Q: What does DFT-LDA give for TaMo2 (P-3m1)?
A: The atomic volume is 15.6 Å³ per atom.

Q: What does DFT (PBEsol) give for Ir3Pt (Pm-3m)?
A: The atomic volume is 14.3 Å³ per atom.

Task: estimate the MACE-MPA-0 (machine-learned potential) result for ordered Hf0.5Zr0.5C (P-6m2).
Answer: atomic volume 14.7 Å³ per atom

Q: What does RPBE+D3+SOC give for rock-salt MgSe (Fm-3m) (+3% uniaxial strain along [110])?
A: The atomic volume is 20.9 Å³ per atom.

Task: estimate the PET-OMAD-S (machine-learned potential) result for ZrTaC2 (P4/nmm).
Answer: atomic volume 11.7 Å³ per atom

Task: estimate the GFN1-xTB (tight binding) result for Al3PAs2 (P3m1).
Answer: atomic volume 21.5 Å³ per atom

When Na2Te (Fm-3m) is measured, the volume is 32.42 Å³/atom (diffraction).
Q: What does DFT (PBE) give for Na2Te (Fm-3m)?
A: The atomic volume is 33.1 Å³ per atom.

When unstrained Li3N (P6/mmm) is measured, the volume is 11.36 Å³/atom (diffraction).
Task: estimate the WC result for beta-Li3N (uniaxial strain ε = +3% along [1-100]).
Answer: atomic volume 8.9 Å³ per atom

Experiment gives Au (Fm-3m) at ambient pressure a volume of 16.88 Å³/atom (293 K, diffraction).
Task: estimate the DFT (PBE) result for Au (Fm-3m) (at 3 GPa).
Answer: atomic volume 17.5 Å³ per atom

Task: estimate the DFT (PBEsol) result for Y2InN3 (P-3m1).
Answer: atomic volume 13.7 Å³ per atom

Task: estimate the DFT (PBEsol) result for ordered Zn0.75Cd0.25Te (P-43m).
Answer: atomic volume 29.5 Å³ per atom

As measured, Ag2O (Pn-3m) at ambient pressure has a volume of 17.50 Å³/atom (diffraction).
Task: estimate the DFT (PBEsol) result for cuprite-type Ag2O (at 6 GPa).
Answer: atomic volume 16.4 Å³ per atom